First-principles data

1. Ag4Mn3O8 (P4332): r²SCAN+U (remark: the magnetic order is undecided) largest atomic moment 2.78 μB, magnetisation 0.57 T
2. Li3Ni2CoO6 (C2/m): r²SCAN+U largest atomic moment 0.97 μB, magnetisation 0.23 T, lead of parallel spins over the best other order 1 meV per magnetic atom
3. Na4MnOF4 (P4/nmm): r²SCAN+U largest atomic moment 4.22 μB, magnetisation 0.00 T, lead of parallel spins over the best other order -40 meV per magnetic atom
4. Ni2(AsO4)F (I41/amd): PBE+U largest atomic moment 1.73 μB, magnetisation 0.00 T, lead of parallel spins over the best other order -9 meV per magnetic atom
5. EuNbO2N (Pmc21): r²SCAN largest atomic moment 6.58 μB, magnetisation 0.00 T, size of the spin polarisation at Fermi level 0.0 %, lead of parallel spins over the best other order -8 meV per magnetic atom
6. Mn2Ge3O8 (P63mc): r²SCAN+U+rVV10 largest atomic moment 4.17 μB, magnetisation 0.00 T, lead of parallel spins over the best other order -12 meV per magnetic atom
7. CsFeO2 (P41212): GGA-PBE largest atomic moment 3.18 μB, magnetisation 0.00 T, lead of parallel spins over the best other order -693 meV per magnetic atom; vs experiment: CsFeO2 (Pbca): ordered moment = 3.9 μB (for Fe, neutron powder diffraction)
8. CuMo2O7 (P-1): r²SCAN largest atomic moment 0.67 μB, magnetisation 0.00 T, lead of parallel spins over the best other order -5 meV per magnetic atom
9. Li2CoF6 (P42/mnm): r²SCAN largest atomic moment 0.80 μB, magnetisation 0.00 T, lead of parallel spins over the best other order -2 meV per magnetic atom
10. NbMn6Ir6 (Cmmm): r²SCAN largest atomic moment 3.75 μB, magnetisation 0.01 T, size of the spin polarisation at Fermi level 13 %, lead of parallel spins over the best other order -421 meV per magnetic atom
11. Mn2IrIn (P4/mmm): r²SCAN largest atomic moment 3.84 μB, magnetisation 0.00 T, size of the spin polarisation at Fermi level 0.0 %, lead of parallel spins over the best other order -104 meV per magnetic atom
12. HfMn6Sn4As2 (P6/mmm): r²SCAN largest atomic moment 3.63 μB, magnetisation 0.00 T, size of the spin polarisation at Fermi level 0.0 %, lead of parallel spins over the best other order -44 meV per magnetic atom
13. LiV2O5 (Pmn21): r²SCAN+U largest atomic moment 0.64 μB, magnetisation 0.00 T, lead of parallel spins over the best other order -16 meV per magnetic atom
14. Cr2RhIr (P63/mmc): r²SCAN largest atomic moment 2.86 μB, magnetisation 0.00 T, size of the spin polarisation at Fermi level 0.0 %, lead of parallel spins over the best other order -411 meV per magnetic atom
15. LiMnAs (P4/nmm): HSE largest atomic moment 4.30 μB, magnetisation 0.00 T, lead of parallel spins over the best other order -297 meV per magnetic atom; vs experiment: ordered moment = 3.72 μB (for Mn, at 1.6 K, by neutron diffraction, on a powder)
16. LiLa2Rh2 (P4/mbm): r²SCAN+rVV10 (remark: the magnetic order is undecided) largest atomic moment 0.05 μB, magnetisation 0.04 T, size of the spin polarisation at Fermi level 6 %, lead of parallel spins over the best other order 3 meV per magnetic atom
17. EuTe (P63/mmc): r²SCAN+rVV10 largest atomic moment 6.91 μB, magnetisation 0.95 T, size of the spin polarisation at Fermi level 100 %, lead of parallel spins over the best other order 5 meV per magnetic atom; vs experiment: EuTe (NaCl type, Fm-3m): ordered moment = 6.94 μB (for Eu, extrapolated to 0 K)
18. Mn3Fe2Ta2O12 (P1): r²SCAN largest atomic moment 3.85 μB, magnetisation 0.00 T, lead of parallel spins over the best other order -135 meV per magnetic atom
19. CoCrHTeO6 (Pc): r²SCAN+U largest atomic moment 2.61 μB, magnetisation 0.00 T, lead of parallel spins over the best other order -13 meV per magnetic atom
20. B2 HfCo (Pm-3m): r²SCAN+rVV10 largest atomic moment 1.42 μB, magnetisation 0.36 T, size of the spin polarisation at Fermi level 63 %, lead of parallel spins over the best other order 33.5 meV per magnetic atom
21. Na3MoCl6 (P-31c): r²SCAN+U (remark: the magnetic order is undecided) largest atomic moment 2.18 μB, magnetisation 0.14 T, lead of parallel spins over the best other order 0.0 meV per magnetic atom
22. Sr3CoO5 (P63mc): r²SCAN+U (remark: the magnetic order is undecided) largest atomic moment 3.02 μB, magnetisation 0.39 T, lead of parallel spins over the best other order 0.0 meV per magnetic atom
23. CoMnVO4 (Imma): r²SCAN+U largest atomic moment 4.12 μB, magnetisation 0.00 T, lead of parallel spins over the best other order -7 meV per magnetic atom
24. ReTcCl8 (Pc): r²SCAN+rVV10 largest atomic moment 1.33 μB, magnetisation 0.20 T